r2SCAN+rVV10 gives a sheet of GeS [P3m1] (thickness of 5 layers) (remark: doubtful: the smearing may have much effect on the result) an electron affinity (EA) of 6.27 eV. Measurements on GeS (Pnma) find an electron affinity of 4.11 eV (photoemission ionisation energy minus band gap).
PBEsol+SOC gives OsLiF6 [R-3] a magnetic moment per atom of 0.35 μB per atom.
DFT (PBEsol) predicts that Pb substituting for Bi (Pb_Bi) in Bi2Sn6Pd [P31m] (1/6 substitution) has an average DOS within approximately ±0.4 eV of the Fermi level of 0.445 states/eV per atom.
DFT (PBEsol) gives the (11-20) facet of GaPt2Mg4Si [P-6m2] (8.6 Å thick) a surface energy of 1.23 J m⁻².